Calculated properties

Calculations on Nb1 P2 Sc1 in R-3m with r2SCAN yield an atomic volume of 17 Å³ per atom.

Calculations on Ga1 In2 N3 in Pm with PBEsol yield an atomic volume of 14 Å³ per atom.

With PBEsol, we obtain for Pd2Si in R-3m an atomic volume of 15 Å³ per atom. When Pd2Si (P-62m) is measured, the volume is 13.94 Å³/atom (diffraction).

With MACE-MPA-0+D3(BJ) (machine-learned potential), we obtain for Al2 Ge1 O8 Sc2 in C2/m an atomic volume of 11 Å³ per atom.

Calculations on Cu2 Ni1 Ti1 in P4/nmm with optPBE-vdW yield an atomic volume of 13 Å³ per atom.

Calculations on Ga1 In1 O6 Sn1 Sr1 in R3 with HSE06 yield an atomic volume of 13 Å³ per atom.

With PBEsol, we obtain for Al3 As5 B1 Ga1 in R3m (ε$_{biax}$ = +1.5% in the (0001) plane) an atomic volume of 21 Å³ per atom.

Calculations on ordered Al$_{0.6}$Ga$_{0.4}$P$_{0.2}$As$_{0.8}$ in Imm2 (under 2 GPa) with PET-OMAD-S (machine-learned potential) yield an atomic volume of 22 Å³ per atom.